Computed values

According to PET-OMAD-S (machine-learned potential), Zn3Hg3S3TeSe2 (P31m, No. 157) has an E_form of -0.41 eV atom⁻¹. At the DFT (PBEsol) level, Fe2OF3 (Amm2, No. 38) (remark: doubtful) shows a density of states N(E) averaged over approximately EF ± 0.4 eV of 0.748 states/eV per atom and a degree of spin polarisation around EF of -81.73 %. At the MACE-MPA-0 (machine-learned potential) level, PdAuSn6Bi2 (C2, No. 5) shows a bulk modulus K of 48 GPa. According to DFT (PBEsol), TaNb3As2Bi2 (Pmm2, No. 25) has an E_form of -0.14 eV atom⁻¹. According to MACE-MPA-0 (machine-learned potential), Ti3NbSi2Ge2 (Pmmm, No. 47) (at 8 GPa) has an atomic volume of 14.9 Å³ per atom. According to HSE06@PBE, ordered Ge1.5Si1.5N4 (P-6, No. 174) has a calculated bandgap of 4.74 eV. According to DFT (r2SCAN), Al4P3N (P-43m, No. 215) has an atomic volume of 17.4 Å³ per atom. At the MACE-MPA-0 (machine-learned potential) level, SnGe2SiO8 (Immm, No. 71) shows a Hill-averaged shear modulus GH of 127.6 GPa, a Hill Young's modulus EH of 318.6 GPa, a highest Gamma-point phonon wavenumber of the calculated cell of 818.8 1/cm and an energy relative to the ordered Cmmm structure of 12.68 meV/atom. According to HSE06@PBE, orthorhombic sodium hydroxide (at 1.5 GPa) has a calculated bandgap of 4.81 eV. At the SevenNet-0 (machine-learned potential) level, Ag2Au2TeSe (Amm2, No. 38) shows an E_form of -0.02 eV atom⁻¹. At the DFT (PBEsol) level, HfV3O8 (Pmmm) (+4.5% biaxial strain in the (001) plane) shows a unit-cell edge length a of 3.091 angstrom, a b-axis lattice constant of 6.824 angstrom, a c of 6.428 angstrom, a density ρ of 5.625 g/cc, an average nearest-neighbour interatomic distance of 1.981 angstrom and a shortest V–neighbor distance in the first coordination shell of 1.930 angstrom. According to B3LYP, cubic cadmium telluride (+2.4% biaxial strain in the (001) plane, other dimensions held) has a calculated bandgap of 1.31 eV. In experiments on unstrained CdTe (F-43m), the band gap is 1.45 eV (298 K). At the DFT (PBEsol) level, Mn2PtGa (Pmmm, No. 47) (+1% uniaxial strain along [010]) shows a net magnetic moment μ of 0.00 μB per atom. At the HSEsol level, KLaZr2O6 (Fm-3m, No. 225) shows a calculated bandgap of 4.29 eV. According to DFT (r2SCAN), molybdenum diboride (P6_3/mmc, No. 194) (+2.25% uniaxial strain along [1-100]) has a density of states N(E) averaged over approximately EF ± 0.4 eV of 0.271 states/eV per atom, an E_strain of 7.475 meV/atom and a σ_uniaxial (tensile > 0) of 11.52 GPa. According to DFT (PBEsol), YVCoAu (Amm2, No. 38) has an atomic volume of 18.3 Å³ per atom. According to HSE06@PBE, a 2D slab of LaOBiS2 (+1.6% biaxial strain in its plane) has a calculated direct band gap of 1.355 eV. At the DFT (r2SCAN) level, HfWN2 (P-6m2) shows a density of states N(E) averaged over approximately EF ± 0.2 eV of 0.136 states/eV per atom. At the rigid-ion Morse (force field) level, Zr3GeO8 (Pmmm, No. 47) (+3% uniaxial strain along [010]) shows an E_strain of 13.17 meV/atom and a σ_uniaxial (tensile > 0) of 11.42 GPa. At the DFT (PBE) level, Si7C3Ge4 (R3m, No. 160) (-3% biaxial strain in the (0001) plane) (remark: doubtful) shows an E_strain of 13.81 meV/atom. According to DFT (LDA), IrPt2PdSi4 (Pm) has a calculated bandgap of 0.00 eV. At the rev-vdW-DF2 level, MgHfInC (P-6m2, No. 187) shows a density of states N(E) averaged over approximately EF ± 0.2 eV of 0.281 states/eV per atom. According to DFT (LDA), bcc iron (Im-3m, No. 229) has a bulk modulus K of 258 GPa. Experiment gives it a bulk modulus of 160 GPa (bcc). At the LDA (VWN) level, MnPtAgPb (F-43m) shows a calculated bandgap of 0.00 eV. At the rigid-ion Morse (force field) level, cubic STO (-2% biaxial strain in the (111) plane) shows an atomic volume of 11.7 Å³ per atom. As measured, unstrained SrTiO3 (Pm-3m) has a volume of 11.85 Å³/atom (diffraction). At the DFT (LDA) level, SnPbSSe (Pm) (-1.5% uniaxial strain along [010]) shows an atomic volume of 25.1 Å³ per atom. At the DFT (LDA) level, gallium phosphate (I-4, No. 82) shows an elastic stiffness c33 of 62.45 GPa, an elastic stiffness c44 of 21.02 GPa, a ν_VRH of 0.225, a polycrystalline P-wave velocity of 3.910 km s⁻¹, a vt (polycrystal) of 2.328 km s⁻¹ and a θD^el of 318.2 K. According to DFT (PBE), dicobalt carbide (Pnnm, No. 58) (+1.2% biaxial strain in the (001) plane) has an atomic volume of 9.2 Å³ per atom. When unstrained Co2C (Pnnm) is measured, the volume is 9.38 Å³/atom (diffraction). At the DFT (r2SCAN) level, zinc oxide (P4_2/mnm, No. 136) (+3% biaxial strain in the (001) plane) shows an atomic volume of 12.7 Å³ per atom. When unstrained ZnO (P63mc) is measured, the volume is 11.90 Å³/atom (293 K, diffraction). According to DFT (PBEsol), lanthanum borate (Pnma, No. 62) (at 3 GPa) has an atomic volume of 11.8 Å³ per atom. In the lab, LaBO3 (Pnma) at ambient pressure shows a volume of 12.52 Å³/atom (diffraction). According to DFT (PBE), AlB3P4 (P-43m, No. 215) (+3% uniaxial strain along [111]) has a calculated bandgap of 0.68 eV. According to HSE06@PBE, ordered ZnS0.75Se0.25 (P3m1, No. 156) has a calculated direct band gap of 2.730 eV.